{"formula": "barium palladium nickel antimonide (Ba2PdNiSb2)", "sg": "P-6m2", "case": "+1.2% isotropic strain within the (0001) plane", "xc": "r2SCAN meta-GGA", "volume [Å³ per atom]": 29.7}
{"formula": "CHf3N2Zr", "sg": "R3m", "case": "+3% strain applied along the [11-20] axis", "xc": "GGA-PBEsol", "volume [Å³ per atom]": 13.6}
{"formula": "Mn-Fe-Pd-Ni compound MnFe3Pd3Ni", "sg": "Pmm2", "case": "+1.6% isotropic strain within the (001) plane", "xc": "r2SCAN meta-GGA", "volume [Å³ per atom]": 13.7}
{"formula": "hafnium zirconium vanadium germanide (HfZrV6Ge4)", "sg": "Amm2", "xc": "r2SCAN meta-GGA", "volume [Å³ per atom]": 15.4}
{"formula": "Ta-Mn-Ga compound TaMn2Ga", "sg": "P4/mmm", "xc": "SCAN", "volume [Å³ per atom]": 13.3}
{"formula": "LiY2Cu2", "sg": "P4/mbm", "xc": "r²SCAN+rVV10", "volume [Å³ per atom]": 21.1}
{"formula": "MgTiNi4", "sg": "F-43m", "xc": "DFT-LDA", "volume [Å³ per atom]": 11.9}
{"formula": "lead silicide (PbSi2)", "sg": "P3m1", "xc": "SCAN", "volume [Å³ per atom]": 25.7}
{"formula": "copper gallium chloride (CuGaCl4)", "sg": "I-4", "xc": "r2SCAN meta-GGA", "volume [Å³ per atom]": 25.0, "measured": "CuGaCl4 (P-42c): volume 24.90 Å³/atom (288 K, diffraction)"}
{"formula": "magnesium zirconium fluoride (MgZrF6)", "sg": "P4/mmm", "case": "+0.8% isotropic strain within the (001) plane", "xc": "SevenNet-0 (machine-learned potential)", "volume [Å³ per atom]": 17.4}
{"formula": "vanadium molybdenum boride (VMoB)", "sg": "Cmcm", "xc": "PET-OMat-S (machine-learned potential)", "volume [Å³ per atom]": 11.4}
{"formula": "Mn-Ga-Al compound MnGaAl2", "sg": "I4/mmm", "xc": "HSE12s", "remark": "doubtful", "volume [Å³ per atom]": 16.6}
{"formula": "AlB2-type B2Pu", "case": "+3% strain applied along the [0001] axis", "xc": "PET-OMat-S (machine-learned potential)", "remark": "not the ground state", "volume [Å³ per atom]": 11.5, "measured": "unstrained B2Pu (P6/mmm): volume 11.38 Å³/atom (diffraction)"}
{"formula": "Rh-Ir-Al compound Rh3IrAl4", "sg": "P4/mmm", "case": "under 10 GPa pressure", "xc": "TM", "volume [Å³ per atom]": 12.7}
{"formula": "As2C2F12N2Te4", "sg": "P21/c", "case": "under 2 GPa pressure", "xc": "r²SCAN+D3(BJ)", "volume [Å³ per atom]": 16.8}
{"formula": "ClCs2I3Pb", "sg": "Immm", "xc": "GGA-PBEsol", "volume [Å³ per atom]": 47.7}
{"formula": "TiP-type AsHf", "case": "+1% isotropic strain within the (0001) plane", "xc": "r2SCAN meta-GGA", "volume [Å³ per atom]": 19.9}
{"formula": "NaCaIrH6", "sg": "P4/nmm", "case": "+1.6% biaxial strain in the (001) plane", "xc": "CHGNet 0.3.0 (machine-learned potential)", "volume [Å³ per atom]": 11.0}
{"formula": "Br6Rb3Sb", "sg": "Fm-3m", "case": "under 3 GPa pressure", "xc": "GGA-PBEsol", "volume [Å³ per atom]": 36.4}
{"formula": "rubidium lithium platinum fluoride (RbLiPtF6)", "sg": "P-31c", "xc": "GGA-PBEsol", "volume [Å³ per atom]": 16.6}
{"formula": "ThBi", "sg": "R-3m", "case": "-1% uniaxial strain along [0001]", "xc": "OFR2", "volume [Å³ per atom]": 30.2}
{"formula": "Mg-Ni compound Mg2Ni", "sg": "Fm-3m", "xc": "r2SCAN meta-GGA", "volume [Å³ per atom]": 18.7, "measured": "Mg2Ni (P6222): volume 17.25 Å³/atom (diffraction)"}
{"formula": "NiAs-type MgTe", "sg": "P63/mmc", "case": "+4.5% isotropic strain within the (0001) plane", "xc": "TPSS", "volume [Å³ per atom]": 28.3, "measured": "unstrained MgTe (P63mc): volume 32.42 Å³/atom (diffraction)"}
{"formula": "Co-Pt compound CoPt3", "sg": "Pm-3m", "case": "parallel spins", "xc": "DFT-LDA", "volume [Å³ per atom]": 13.8, "measured": "CoPt3 (Pm-3m): volume 14.06 Å³/atom (diffraction)"}
{"formula": "Mo-Ru-Al compound Mo4Ru3Al", "sg": "Pmmm", "xc": "r2SCAN meta-GGA", "volume [Å³ per atom]": 14.9}
{"formula": "titanium tin platinum sulfide (Ti2SnPtS8)", "sg": "P3m1", "case": "-2.4% isotropic strain within the (0001) plane", "xc": "GFN1-xTB (tight binding)", "remark": "doubtful: it relaxed to a cell whose proportions differ from the given one's by over 8%", "volume [Å³ per atom]": 16.6}
{"formula": "Hf4TiSSe9", "sg": "Cm", "xc": "r²SCAN+D3(BJ)", "volume [Å³ per atom]": 24.2}
{"formula": "Ta-Mo compound TaMo7", "sg": "P4/mmm", "case": "-0.8% strain applied along the [110] axis", "xc": "EAM (force field)", "volume [Å³ per atom]": 15.8}
{"formula": "Fe-Pd-Pt compound FePd3Pt5", "sg": "Imm2", "case": "magnetic moments reversed on every other (110) plane", "xc": "r2SCAN meta-GGA", "volume [Å³ per atom]": 14.9}
{"formula": "chromium copper zinc nitride (CrCu2ZnN)", "sg": "P4/mmm", "xc": "GGA-PBEsol", "volume [Å³ per atom]": 11.3}
{"formula": "niobium molybdenum chromium nitride (Nb2MoCrN4)", "sg": "P-6m2", "xc": "r2SCAN meta-GGA", "volume [Å³ per atom]": 9.9}
{"formula": "Ag2HfO6S", "sg": "Fm-3m", "case": "under 5 GPa pressure", "xc": "HSE06 hybrid DFT", "volume [Å³ per atom]": 10.1}